Computed values

As measured, NaSbO3 (R-3) has a band gap of 3.6 eV (ilmenite) and a density of 4.82 g/cm³ (brizziite, specific gravity). Within DFT-HSE06, brizziite (NaSbO₃) is found to have a calculated lowest direct bandgap of 4.94 eV, a calculated energy gap including spin-orbit interaction of 4.76 eV, a density ρ of 4.90 g/cm^3 and an energy relative to competing phases of -102 meV atom⁻¹.
Within DFT-HSE06, BiGeTe₃ (R3̄) is found to have a calculated lowest direct bandgap of 1.01 eV and a calculated energy gap including spin-orbit interaction of 0.35 eV.
In experiments on Bi2Se3 (tetradymite, R-3m), the band gap is 0.27 eV (298 K) and the density is 7.51 g/cm³. Within HSE06+D3, Bi2Se3 (Pnma) is found to have a calculated lowest direct bandgap of 1.47 eV, a calculated energy gap including spin-orbit interaction of 0.94 eV, a density ρ of 8.19 g/cm^3 and an energy relative to competing phases of -62 meV atom⁻¹.
Within DFT-HSE06, AgCuHgSnS4 (I-4) is found to have a calculated lowest direct bandgap of 0.75 eV and a calculated energy gap including spin-orbit interaction of 0.72 eV.
Within DFT-HSE06, CsMgAlF6 (Imma) is found to have a calculated lowest direct bandgap of 9.61 eV.
Zn₂Ta₂O₇ (C2) (no spin) was studied in r²SCANh, where its calculated lowest direct bandgap equals 5.03 eV and its density ρ equals 7.17 g/cm^3.
Sr₃Al₃N₅ (P1̄) was studied in DFT-HSE06, where its calculated lowest direct bandgap equals 3.58 eV, its calculated energy gap including spin-orbit interaction equals 3.38 eV, its density ρ equals 4.29 g/cm^3 and its energy relative to competing phases equals -3 meV atom⁻¹.
Within DFT-HSE06, Au₃F₈ (P2₁/c) is found to have a calculated lowest direct bandgap of 2.99 eV.
Measurements on GeO2 (P42/mnm) find a band gap of 4.68 eV (rutile, 10 K, optical absorption). rutile GeO₂ (P4₂/mnm) was studied in DFT-HSE06, where its calculated lowest direct bandgap equals 3.82 eV and its calculated energy gap including spin-orbit interaction equals 3.82 eV.
NbS₂ICl (P1̄) was studied in DFT-HSE06, where its calculated lowest direct bandgap equals 2.48 eV.
BaV₃O₈ (P2₁/m) was studied in DFT-HSE06, where its calculated lowest direct bandgap equals 3.00 eV.
CaV₂O₆ (Pnma) was studied in DFT-HSE06, where its calculated lowest direct bandgap equals 4.13 eV.
Ba(N₃)₂ (P2₁/m) was studied in DFT-HSE06, where its calculated lowest direct bandgap equals 5.09 eV and its calculated energy gap including spin-orbit interaction equals 5.09 eV.
Within DFT-HSE06, Cd₅Te₄S (R3m) is found to have a calculated lowest direct bandgap of 1.11 eV and a calculated energy gap including spin-orbit interaction of 0.82 eV.
Within DFT-HSE06, Ag₄CdGe₂S₇ (Cc) is found to have a calculated lowest direct bandgap of 1.92 eV, a density ρ of 4.71 g/cm^3 and an energy relative to competing phases of 3 meV atom⁻¹.
Within DFT-HSE06, Na₂TiTeO₆ (R3) is found to have a calculated lowest direct bandgap of 4.54 eV.
ZnPt(CN)₄ (P4₂/mcm) was studied in DFT-HSE06, where its calculated lowest direct bandgap equals 5.51 eV.
Within DFT-HSE06, Na2CdSnS4 (I-4) is found to have a calculated lowest direct bandgap of 2.97 eV and a calculated energy gap including spin-orbit interaction of 2.97 eV.
Within DFT-HSE06, Cd₃ZnSe₄ (P4̄3m) is found to have a calculated lowest direct bandgap of 1.70 eV.
Within DFT-HSE06, ZnMnTeO₆ (P3̄1c) is found to have a calculated lowest direct bandgap of 3.88 eV.
In the lab, BeGeN2 (Pmc21) shows a band gap of 4.9 eV (powder, diffuse reflectance). Within DFT-r2SCAN, BeGeN₂ (I4̄2d) is found to have a calculated lowest direct bandgap of 3.84 eV.
Experimentally, Ga8O5(BO4)(BO3)3 (C2/m) has a band gap of 4.46 eV (powder, sol-gel synthesis). Within DFT-HSE06, Ga₈O₅(BO₄)(BO₃)₃ (Cm) is found to have a calculated lowest direct bandgap of 4.80 eV and a calculated energy gap including spin-orbit interaction of 4.78 eV.
Within DFT-HSE06, BaGd2Si3O10 (P21/m) is found to have a calculated lowest direct bandgap of 6.56 eV and a calculated energy gap including spin-orbit interaction of 6.38 eV.
Within DFT-HSE06, Ga₄SnO₈ (C2/m) is found to have a calculated lowest direct bandgap of 4.10 eV, a calculated energy gap including spin-orbit interaction of 4.06 eV, a density ρ of 5.81 g/cm^3 and an energy relative to competing phases of 2 meV atom⁻¹.